Simulation summary

Mo2WSe2Te4 [P3m1], -1% (0001) biaxial strain
functional: r2SCAN+rVV10
ΔE vs. the undeformed cell: 2.768 meV/atom
average in-plane stress (tensile positive): -1.826 GPa

monoclinic Ga2Se3, -0.8% (001) biaxial strain
functional: DFT-r2SCAN
length of lattice vector a: 6.668 Å
lattice constant b: 11.72 Å
c-axis length: 6.702 Å
mass per unit volume: 5.032 g/cc
mean distance to the closest neighbouring atom: 2.382 Å
shortest center-to-vertex distance in the Ga coordination polyhedron: 2.332 Å
experimental value: Ga2Se3 (Cc): a = 6.661, b = 11.652, c = 6.649 Å (X-ray powder diffraction, on the paper's own axes)

Sn2Co2Ge [P-3m1]
functional: DFT-PBEsol
density of states N(E) averaged over approximately EF ± 0.2 eV: 0.596 states/eV per atom

InSc2N [C2/m]
functional: SOGGA11
mean atomic volume: 17.8 A^3/atom

chalcopyrite InCuS2 [I-42d], +3% (001) biaxial strain
functional: evGW0@r2SCAN
calculated energy gap: 0.42 eV
experimental value: unstrained InCuS2 (chalcopyrite, I-42d): band gap = 1.53 eV (300 K)

Ga4AlAs2Sb3 [Imm2]
functional: TASK
calculated minimum direct band gap: 0.896 eV

NiO2 [P63mc]
functional: vdW-DF-cx
remark: doubtful: it relaxed to a cell whose proportions differ from the given one's by over 8%; without LO-TO splitting
highest phonon wavenumber at q = 0 (without LO–TO splitting): 659 cm-1

MgZn4SSe4 [R3m]
functional: GAM
mean atomic volume: 24.5 A^3/atom

Bi2Te5 [C2/m]
functional: SOGGA11
density of states N(E) averaged over approximately EF ± 0.2 eV: 0.209 states/eV per atom

SnBaF6 [Fm-3m], -1.6% (001) biaxial strain
functional: DFT-PBEsol
ΔE vs. the undeformed cell: 4.867 meV/atom
average in-plane stress (tensile positive): -2.201 GPa

BiZr2NaTe2 [R-3m], 1.5 GPa
functional: DFT-PBEsol
remark: without LO-TO splitting
highest phonon wavenumber at q = 0 (without LO–TO splitting): 202 cm-1

CaCu2SiAs [I4mm]
functional: DFT-r2SCAN
ρ0λ along c: 21.79 10⁻¹⁶ Ω m²

ScTiCu4SiAl [P4/mmm]
functional: PET-OMAD-S (machine-learned potential)
elastic stiffness constant C44: 64.59 GPa
Poisson's ratio νH in the Hill approximation: 0.368
polycrystalline P-wave velocity: 5.290 km/s
transverse acoustic velocity vT in polycrystalline form: 2.417 km/s
Debye temperature from elastic constants: 341.5 K

Sc3As2Se [Immm]
functional: MACE-MPA-0 (machine-learned potential)
arithmetic mean of the Voigt and Reuss shear moduli: 57.37 GPa
Young's modulus (Voigt–Reuss–Hill average): 138.2 GPa
Poisson's ratio νH in the Hill approximation: 0.205
polycrystalline P-wave velocity: 5.617 km/s
transverse acoustic velocity vT in polycrystalline form: 3.423 km/s
Debye temperature from elastic constants: 410.9 K

Ga2ZnV [P4/mmm]
functional: MACE-MPA-0 (machine-learned potential)
arithmetic mean of the Voigt and Reuss shear moduli: 46.84 GPa
Young's modulus (Voigt–Reuss–Hill average): 122.2 GPa
elastic stiffness constant C11: 157.9 GPa
elastic stiffness constant C12: 73.74 GPa
elastic stiffness constant C13: 77.71 GPa
elastic stiffness constant C33: 162.4 GPa

AgYOS [R-3m]
functional: TASK
calculated minimum direct band gap: 1.989 eV

Hf3STe4Se [P1]
functional: r2SCAN+D3(BJ)
mean Te–neighbor distance (3 nearest neighbors): 2.886 Å

Ge3SiC4 [P-6m2]
functional: r2SCAN+rVV10
length of lattice vector a: 3.183 Å
c-axis length: 13.77 Å
mass per unit volume: 4.041 g/cc
mean distance to the closest neighbouring atom: 1.838 Å

CaSr2B2O6 [C2/m]
functional: DFT-r2SCAN
mass per unit volume: 4.006 g/cc
mean distance to the closest neighbouring atom: 1.687 Å
length of lattice vector a: 9.280 Å
lattice constant b: 5.286 Å
c-axis length: 6.438 Å
angle between the a and c axes of the conventional cell: 119.1 degrees

In2MgGeN4 [I-42m], -1.5% (100) biaxial strain, out-of-plane dimension fixed
functional: DFT-PBEsol
calculated minimum direct band gap: 0.946 eV

Ni2Fe3Ta [Fmm2]
functional: DFT-r2SCAN
lowest zone-center optical phonon frequency (negative if imaginary): 121.2 cm-1

Ga4Pt2ScSr [Amm2]
functional: DFT-r2SCAN
electron-phonon interaction constant lambda: 0.631
electron MFP at room temperature: 4.030 nm

PbTiBa2O6 [Fm-3m]
functional: DFT-PBEsol
incompressibility: 148 GPa

RhAuMnHf [F-43m], at the lattice parameters of HfMnRuRh
functional: DFT-HSE06
calculated energy gap: 0.00 eV